First-principles data

At the DFT-HSE06 level, In2GaP3 (indium gallium phosphide) [I-4m2, tetragonal] (at a pressure of 8 GPa) shows a theoretical bandgap energy of 2.15 eV.
According to DFT-r2SCAN, chalcopyrite ZnSiAs2 [I-42d] has a theoretical bandgap energy of 1.43 eV. Experimentally, it has a band gap of 1.7 eV.
According to DFT-HSE06, KTlS5 [Cm] has a theoretical bandgap energy of 2.33 eV.
At the DFT-PBEsol level, ordered Cs0.5Li0.5CuBr2 [I222, orthorhombic] (+1% [100] uniaxial strain, lateral dimensions fixed) shows a theoretical bandgap energy of 2.31 eV.
At the DFT-HSE06 level, Ba2SrTl2AsP3 [Cm] (remark: doubtful) shows a theoretical bandgap energy of 0.37 eV.
At the DFT-r2SCAN level, BaMg2Sb2 (barium magnesium antimonide) [P-3m1, trigonal] shows a theoretical bandgap energy of 1.18 eV.
According to TASK, AsIn6Sb5 [P3m1, trigonal] has a theoretical bandgap energy of 0.00 eV.
At the r2SCAN+SOC level, BaSrMg4Ag6 [P6/mmm] shows a theoretical bandgap energy of 0.00 eV.
At the DFT-HSE06 level, ordered Sc0.4In0.4Al0.2N [R-3m, rhombohedral] (at a pressure of 3 GPa) shows a theoretical bandgap energy of 2.58 eV.
According to HSEsol, the Cu-Al compound CuAl [P2/m, monoclinic] has a theoretical bandgap energy of 0.00 eV. Experiment gives CuAl (body-centered orthorhombic) a band gap of 0 eV (metallic, no gap).
At the DFT-PBEsol level, the Ca-Pd-Ni-Zn compound Ca2PdNiZn [Imm2, orthorhombic] ((001) in-plane biaxial strain of -1.5%) shows a theoretical bandgap energy of 0.00 eV.
At the HSE06+D3(BJ) level, PtS3TeZr [P3m1, trigonal] (under biaxial strain of +1% in the (0001) plane, other dimensions fixed) shows a theoretical bandgap energy of 0.37 eV.
According to rMGGAC, B4In2P3Sb3 [P3m1, trigonal] has a theoretical bandgap energy of 0.00 eV.
At the optB88-vdW level, ordered InAs0.25P0.25Sb0.5 [Cm, monoclinic] (under +2.4% shear between [010] and [100]) shows a theoretical bandgap energy of 0.00 eV.
At the DFT-HSE06 level, HRbS [I4mm, tetragonal] (constrained to the CsHS lattice) shows a theoretical bandgap energy of 3.69 eV.
At the DD-PBE0 level, beta-F2Kr (at a pressure of 2 GPa) shows a theoretical bandgap energy of 6.71 eV.